{"formula": "ZrSnS4", "sg": "P2/m", "case": "two-dimensional structure, 2-layer stack", "xc": "PBE+D3(BJ)", "remark": "doubtful: the gap is so narrow that the bands may be inverted", "m_e* [m0]": 0.37}
{"formula": "RuNiAl2", "case": "film with its surfaces parallel to the (110) planes, ~10 Å thick, outermost Al replaced by Cu", "xc": "r2SCAN", "DOS within ~0.2 eV of E_F [states/eV per atom]": 0.510, "spin polarization near the Fermi level [%]": -27.48, "maximum local spin moment [μ_B]": 1.061}
{"formula": "KF", "sg": "Fm-3m", "case": "(110) surface plane, 3.8 Å thick film", "measured": "KF (Fm-3m): ionisation energy = 10.44 eV (photoelectric threshold)", "xc": "r2SCAN+D3(BJ)-ATM", "VBM depth below vacuum [eV]": 6.12}
{"formula": "ordered Ta0.5Nb0.5Al3", "sg": "C2/m", "xc": "PBE", "unit cell dimension a [Å]": 9.428, "length of lattice vector b [Å]": 3.856, "c [Å]": 7.713, "density ρ [g/cm3]": 5.655, "mean nearest-neighbour (NN) spacing [Å]": 2.725, "angle between the a and c axes of the conventional cell [deg]": 114.1}
{"formula": "Pd3SeS5", "case": "two-dimensional structure", "xc": "HSE06", "remark": "doubtful", "VBM depth below vacuum [eV]": 6.75}
{"formula": "Zr3GeO8", "sg": "P2/m", "xc": "HSE06", "theoretical electronic band gap [eV]": 4.04}
{"formula": "NbMo3S3Se5", "sg": "Pm", "xc": "LDA", "formation energy [eV atom⁻¹]": -0.90}
{"formula": "Sb2Ge3O9", "sg": "P63/m", "xc": "rev-vdW-DF2", "formation energy [eV atom⁻¹]": -1.66}
{"formula": "ordered In0.5Ga0.5As", "sg": "P3m1", "case": "(11-20) surface plane, 6.2 Å thick film", "xc": "PET-OMat-S (machine-learned potential)", "surface formation energy [J m-2]": 0.43}
{"formula": "beta-AlF3", "case": "Sn_Al center (site 1 of 2), 1 out of 6", "xc": "LDA", "remark": "doubtful: it includes the strain energy of another functional's geometry", "substitution energy E_sub [eV]": 7.12}
{"formula": "L10 IrV", "sg": "P4/mmm", "case": "(110) surface plane, 5.8 Å thick film", "xc": "PBE", "DOS within ~0.2 eV of E_F [states/eV per atom]": 1.239}
{"formula": "orthorhombic PtSi", "sg": "Pnma", "xc": "LDA", "DOS within ~0.2 eV of E_F [states/eV per atom]": 0.224}
{"formula": "M'-YTaO4", "case": "V_O^0 center (4-fold site), 24-site supercell, all Δμ = 0 relative to the elemental phases", "xc": "PBE", "remark": "doubtful: it includes the strain energy of another functional's geometry", "E_f [eV]": 5.96}
{"formula": "WSnSe4", "sg": "P-6m2", "xc": "rev-vdW-DF2", "unit cell dimension a [Å]": 3.509, "c [Å]": 13.00}
{"formula": "wurtzite MgSe", "case": "(11-20) surface plane, 8.4 Å thick film", "xc": "PBEsol+D3", "remark": "doubtful: it includes the strain energy of another functional's geometry", "surface formation energy [J m-2]": 0.61}
{"formula": "Nb", "case": "film with its surfaces parallel to the (111) planes, ~10 Å thick, outermost Nb replaced by Au", "xc": "PBE", "remark": "doubtful", "DOS within ~0.2 eV of E_F [states/eV per atom]": 1.073}
{"formula": "Ni3Al5", "sg": "P4/mmm", "case": "Au_Ni center (site 2 of 3), x_Au = 16.7%", "xc": "PBE", "DOS within ~0.4 eV of E_F [states/eV per atom]": 0.383}
{"formula": "ordered Mg0.5Zn0.5O", "sg": "Pmmn", "case": "(010) surface plane, 8.5 Å thick film", "measured": "Mg0.5Zn0.5O (alloy, P63mc): band gap = 4.5 eV (film)", "xc": "HSE06@PBE", "theoretical electronic band gap [eV]": 3.99}
{"formula": "ordered Na0.5Li0.5NbO3", "sg": "R3", "case": "Sn_Nb center (3-fold site), 1 out of 8", "xc": "PBEsol", "unit cell dimension a [Å]": 5.298, "c [Å]": 14.81, "mean dopant–neighbour distance over the 3 closest atoms [Å]": 2.030, "relative variation of the volume per atom [%]": 0.922}
{"formula": "BiAlS3", "sg": "P3m1", "case": "two-dimensional structure, 3-layer stack", "xc": "PBE+D3(BJ)", "mean nearest-neighbour (NN) spacing [Å]": 2.425, "thickness between the outermost atoms [Å]": 25.25, "mean interlayer spacing ⟨d⟩ [Å]": 9.392}
{"formula": "ordered Hf0.8Ti0.2C", "sg": "C2/m", "xc": "PBEsol", "DOS within ~0.4 eV of E_F [states/eV per atom]": 0.154}
{"formula": "ordered In0.5Al0.5P", "sg": "P-4m2", "measured": "In0.5Al0.5P (alloy, F-43m): smallest direct gap = 2.61 eV (film, 6e+17 carriers per cm³, p-type cladding layer in laser structure, photoreflectance)", "xc": "HSE06", "theoretical maximum gap around the Fermi energy [eV]": 2.301, "theoretical energy separation between the highest filled and lowest empty states [eV]": 2.301}
{"formula": "ordered Si2.5Ge0.5N4", "sg": "Pm", "xc": "PBE+D3(BJ)", "theoretical maximum gap around the Fermi energy [eV]": 4.084, "theoretical energy separation between the highest filled and lowest empty states [eV]": 4.084}
{"formula": "PtCu2", "sg": "P21/m", "case": "(001) surface plane, 12.8 Å thick film", "xc": "PBEsol", "surface formation energy [J m-2]": 1.54}